- LaCo2C2 (space group I4/mmm): PBE density of states within about 0.2 eV of the Fermi level 0.496 states/eV per atom
- TiCoAl2 (space group Fm-3m): PET-OMat-S (machine-learned potential) formation energy -0.3 eV/atom
- Ta2NbCrN4 (space group P3m1), -1.5% biaxial strain in the (11-20) plane: PBE calculated band gap 0.0 eV
- SnSiGe2 (space group P3m1), -2% biaxial strain in the (0001) plane: PET-MAD-S 1.6 (machine-learned potential) energy relative to the unstrained cell 8.929 meV/atom, mean in-plane stress, positive in tension -2.920 GPa
- Cd3Zn5O8 (space group Amm2), on the lattice of Mg3Zn5O8: LDA mean distance to the nearest neighbour 1.933 Å, mean distance from the Cd site to its 4 nearest neighbours 2.103 Å
- Mn2PBr (space group Cm), +2% uniaxial strain along [100], other dimensions held: r²SCAN density of states within about 0.4 eV of the Fermi level 0.197 states/eV per atom, largest spin moment on one atom 4.002 μB
- 1T-HfSe2 (space group P-3m1), +1.6% uniaxial strain along [11-20], other dimensions held: HSE06@PBE calculated smallest direct gap 2.227 eV; vs measured: unstrained HfSe2 (1T, P-3m1): smallest direct gap 2.02 eV (reflectivity)
- HfMoCN (space group P3m1): PBEsol volume 11 Å³/atom
- BaSc2TiO6 (space group R32), at 10 GPa: PBE volume 12 Å³/atom
- Cr3TaNb2C6 (space group P-6): LDA density of states within about 0.4 eV of the Fermi level 0.439 states/eV per atom
- delta′-niobium nitride (space group P6_3/mmc), +2.4% biaxial strain in the (0001) plane, other dimensions held: TPSS density of states within about 0.2 eV of the Fermi level 0.214 states/eV per atom, mean Fermi velocity 4.655 10⁵ m/s
- Na2CrGeO5 (space group P2_12_12): PBE+U net magnetic moment 0.2 μB/atom
- niobium disulfide (NbS2) (space group I4_1/amd): PBE volume 19 Å³/atom
- Pb4Sn2Bi2O13 (space group Imm2): MACE-MPA-0 (machine-learned potential) volume 16 Å³/atom
- RbLaCuO3 (space group Imm2): MACE-MPA-0 (machine-learned potential) formation energy -1.9 eV/atom
- SnGe3 (space group P-3m1), +1.6% biaxial strain in the (0001) plane: GFN1-xTB (tight binding) (remark: without LO-TO splitting) highest zone-center phonon frequency 232 cm-1